Simulation summary

At the r²SCAN+rVV10 level, the 119Sn Mössbauer parameters of SnTl2S3 [C2/m, no. 12] shows an isomer shift against CaSnO3 or SnO2 (Sn) of 1.35 mm/s, a quadrupole splitting (Sn) of 0.71 mm/s, a field gradient Vzz (Sn) of -7.47 ×10²¹ V/m² and a field gradient's asymmetry (Sn) of 0.95. According to DFT (r2SCAN), CuPd5As [P4/mmm, no. 123] has a states at the Fermi level of 0.41 per eV per atom. According to r²SCAN+rVV10, Ca4As2Se [Fd-3m, no. 227] has an electron density of states mass of 0.41 m_e, an effective density of conduction states at 300 K of 6.7e+18 per cm³, a distance to the next conduction band of 1.04 eV, a hole mass of 2.9 m_e, a hole density of states mass of 20 m_e and an effective density of valence states at 300 K of 2.3e+21 per cm³. According to DFT (r2SCAN), GaNi6Ca3B2 [R-3m, no. 166] has a field gradient Vzz (Ni) of -1.52 ×10²¹ V/m², a field gradient's asymmetry (Ni) of 0.38, a quadrupole coupling size (Ni) of 5.95 MHz, a highest NQR line (Ni) of 3.04 MHz, a field gradient Vzz (Ga) of -1.60 ×10²¹ V/m² and a field gradient's asymmetry (Ga) of 0.00. According to hybrid DFT (HSE06), YPaGe2O8 [I-4m2] has a computed least direct gap of 5.01 eV, a computed band gap with spin-orbit coupling of 4.68 eV and a computed least direct gap with spin-orbit coupling of 4.74 eV. According to DFT (r2SCAN), PbCuVO5H [Pnma, no. 62] has a sizes of spin moments (with spin-orbit coupling, Cu) of 0.67 μB. According to DFT (r2SCAN), La15Ge9O [P63mc, no. 186] has a nearest neighbours (La–O) of 2.61 Å and a nearest neighbours (La–Ge) of 3.12 Å. According to DFT (r2SCAN), NaMgIrH4 [P21/m] has a volume of 11.1 Å³/atom. According to r²SCAN with spin–orbit coupling, InCuS2 [R3m, no. 160] has a valence spin splitting of 0.00 meV, a conduction spin splitting of 0.00 meV and a conduction spin splitting coefficient α of 0.05 eV Å. According to r²SCAN+rVV10 shifted to the HSE06 gap, ZrNaBr4 [P2/m, no. 10] has a refractive index at 589 nm (at 20° from a) of 1.91, a refractive index at 589 nm (at 23° from c) of 2.01 and a refractive index at 589 nm (along b) of 2.97. At the DFT (r2SCAN) level, ZrRhGe2 [Pbam] shows a mean Bader basin volume (Zr) of 14.3 Å³, a mean Bader basin volume (Rh) of 17.2 Å³ and a mean Bader basin volume (Ge) of 17.1 Å³. According to hybrid DFT (HSE06), Cr3MgTl2F12 [R-3m, no. 166] has a computed gap of one spin of 6.90 eV. At the r²SCAN+rVV10 level, wurtzite BiIn shows a volume of 37.8 Å³/atom. Experimentally, BiIn (P4/nmm) has a volume of 29.88 Å³/atom (diffraction). At the DFT (r2SCAN) level, Li2CeS3 [C2/c] shows an electron density of states mass of 34 m_e, an effective density of conduction states at 300 K of 5.1e+21 per cm³, a distance to the next conduction band of 0.00 eV, a hole mass of 1.0 m_e, a hole density of states mass of 1.4 m_e and an effective density of valence states at 300 K of 4.2e+19 per cm³. At the r²SCAN+U level, MgCoCm2O6 [P21/c, no. 14] shows an electron mass (along b) of 7.1 m_e, an electron mass (at 13° from the normal to the bc plane) of 8.9 m_e and an electron mass (at 13° from c) of 39 m_e. According to r²SCAN+rVV10, RhPt2Te6 [P-31m, no. 162] has a permittivity at 633 nm (ε1) of -1.1 and a permittivity at 633 nm (ε2) of 27.